First-principles data

According to PBEsol, FeSb3 (Im-3, no. 204) (+3% [110]/[001] shear strain) has a density of states within about 0.4 eV of the Fermi level of 0.743 states/eV per atom, a spin polarisation near the Fermi level of -58.94 %, a largest spin moment on one atom of 0.920 μB, an energy relative to the unstrained cell of 2.359 meV/atom and a shear stress of 1.068 GPa.

According to MACE-MPA-0 (machine-learned potential), YInGa2O6 (R3, no. 146) (remark: without LO-TO splitting) has a top optical phonon of 613 cm⁻¹.

According to PBE+D3, akimotoite (MgSiO3) (R-3, no. 148) (-1.5% (0001) biaxial strain) has a theoretical smallest direct gap of 6.713 eV. In the lab, unstrained MgSiO3 (enstatite, Pbca) shows a band gap of 8.8 eV (300 K, normal-incidence specular reflectance).

According to rev-vdW-DF2, Sn3PtSe8 (C2/m, no. 12) (-0.5% (001) biaxial strain) has a mean electron mass of 0.32 electron masses.

According to r²SCAN, a 2D slab of HfPtSe3Te (remark: doubtful) has an electron affinity of 4.57 eV.

According to PBE, pyrochlore AgTaO3 (Fd-3m, no. 227) has a mean electron mass of 0.41 electron masses.

According to r2SCAN+rVV10, PbGe2Te2Se (P1, no. 1) (remark: doubtful) has a hole mass (harmonic mean over directions) of 0.127 m_e.

At the PBEsol level, ThCr2Si2-type LaCo2P2 (I4/mmm) (+3% biaxial strain in the (110) plane) shows a lattice constant a of 3.692 Å, a lattice constant c of 11.72 Å, a density of 6.636 g/cm³, a mean distance to the nearest neighbour of 2.375 Å, a shortest distance from P to its first shell of neighbours of 2.199 Å and a longest distance from P to its first shell of neighbours of 2.199 Å. Experiment gives unstrained LaCo2P2 (I4/mmm) a = 3.815, c = 11.04 Å.

According to LDA, AuAg (Pm-3m, no. 221) has an energy of formation of -0.02 eV per atom. In the lab, Ag0.5Au0.5 (alloy, Fm-3m) shows a formation enthalpy of -0.95 kcal/mol (solid solution).

At the PET-OMat-S (machine-learned potential) level, Mg3SSeTe (P3m1, no. 156) shows an elastic constant C44 of 11.75 GPa, a Poisson's ratio (Hill average) of 0.344, a longitudinal speed of sound in a polycrystal of 4.481 km/s, a transverse speed of sound in a polycrystal of 2.185 km/s and an elastic Debye temperature of 240.9 K.

At the PBEsol level, InGaAl2Sb4 (Pmm2) shows a hole mass (harmonic mean over directions) of 0.088 m_e, a shear modulus (Hill average) of 27.21 GPa and a Young's modulus (Hill average) of 69.19 GPa.

According to SCAN, ordered Sn0.5Ge0.5S (Pmc21, no. 26) has a mean electron mass of 0.33 electron masses.

At the PBE+D3(BJ) level, Mo2SeTe3 (P3m1) shows a volume of 23.0 Å³ per atom.

According to optB88-vdW, NbNiSi4 (F222) (at 6 GPa) has a density of states within about 0.2 eV of the Fermi level of 0.711 states/eV per atom.

At the LDA level, marcasite-type FeSe2 (remark: doubtful) shows a volume of 15.7 Å³ per atom. When it is measured, the volume is 16.58 Å³/atom (diffraction).

At the SevenNet-l3i5+D3(BJ) (machine-learned potential) level, LiGaO2 (P4/mmm, no. 123) (+1.6% uniaxial deformation along [001]) (remark: without LO-TO splitting) shows a top optical phonon of 593 cm⁻¹.

According to PBE+D3, a 2D slab of SnMgO2 (uniaxial strain of -3% parallel to the shortest primitive vector) (remark: doubtful) has an electron affinity of 0.68 eV.

At the PBEsol level, rock salt TaC shows a lattice constant a of 4.440 Å, a density of 14.65 g/cm³, a mean distance to the nearest neighbour of 2.220 Å and a shortest distance from Ta to another atom of 2.220 Å. As measured, TaC (Fm-3m) has a = 4.46 Å (fcc) and a density of 14.5 g/cm³ (NaCl type, X-ray density).

At the GLLB-SC level, wurtzite GaN (P63mc) (+2% biaxial strain in the (0001) plane) shows a theoretical band gap of 2.89 eV. When unstrained GaN (P63mc) is measured, the band gap is 3.3 eV (0 K, direct).

At the PBEsol level, InAlPSb (P-4m2, no. 115) (-2% uniaxial deformation along [100]) (remark: without LO-TO splitting) shows a top optical phonon of 377 cm⁻¹.

According to rev-vdW-DF2, NbWGeSi3 (Amm2, no. 38) (+3.6% (100) biaxial strain) has a density of states within about 0.2 eV of the Fermi level of 0.291 states/eV per atom.

According to SevenNet-l3i5 (machine-learned potential), La2TiNiS6 (Fm-3m, no. 225) has a lowest optical phonon at the zone centre (negative if imaginary) of -148.7 cm⁻¹.

According to GW (G₀W₀@PBE), chair graphane (CH) (+3% [11-20]/[1-100] shear strain) has a theoretical band gap of 5.59 eV.

According to PBE+D3(BJ), WHfS3Te (P3m1, no. 156) (under 0.5 GPa) has a volume of 20.6 Å³ per atom.

At the MACE-MPA-0+D3(BJ) (machine-learned potential) level, CTi2O6 (C2) (remark: without LO-TO splitting) shows a top optical phonon of 947 cm⁻¹.

According to r²SCAN, Ge3Si (P3m1) (+1.5% biaxial strain in the (0001) plane, other dimensions held) has an energy relative to the unstrained cell of 5.588 meV/atom and a mean in-plane stress, positive in tension of 2.915 GPa.

According to PBE, CsH2AsO4 (P21/m, no. 11) (+0.5% uniaxial deformation along [100]) (remark: doubtful) has a hole mass (harmonic mean over directions) of 5.742 m_e.

According to PBE+D3(BJ), ReWS4 (P-6m2) has a density of 8.038 g/cm³, a mean distance to the nearest neighbour of 2.402 Å, a lattice constant a of 3.148 Å, a lattice constant c of 12.00 Å and a mean distance from the Re site to its 6 nearest neighbours of 2.397 Å.

At the PBEsol level, V3MoO6 (R3, no. 146) (+2.4% biaxial (0001) strain at constant perpendicular cell length) (remark: doubtful) shows a density of states within about 0.2 eV of the Fermi level of 0.415 states/eV per atom, a spin polarisation near the Fermi level of 52.15 %, a largest spin moment on one atom of 1.275 μB, an energy relative to the unstrained cell of 15.53 meV/atom and a mean in-plane stress, positive in tension of 10.45 GPa.

At the LDA level, a 2D slab of VS2 (uniaxial strain εyy = +3%, y in-plane and ⊥ shortest lattice vector) (remark: without LO-TO splitting) shows a top optical phonon of 448 cm⁻¹.

According to r²SCAN, NbWCN (Pmm2, no. 25) (-3% (010) biaxial strain) has a density of states within about 0.2 eV of the Fermi level of 0.102 states/eV per atom, an energy relative to the unstrained cell of 52.10 meV/atom and a mean in-plane stress, positive in tension of -26.73 GPa.

According to LDA, ordered Zr0.25Ti0.75Si2 (Amm2, no. 38) (-0.8% uniaxial deformation along [010]) has a density of states within about 0.4 eV of the Fermi level of 0.294 states/eV per atom.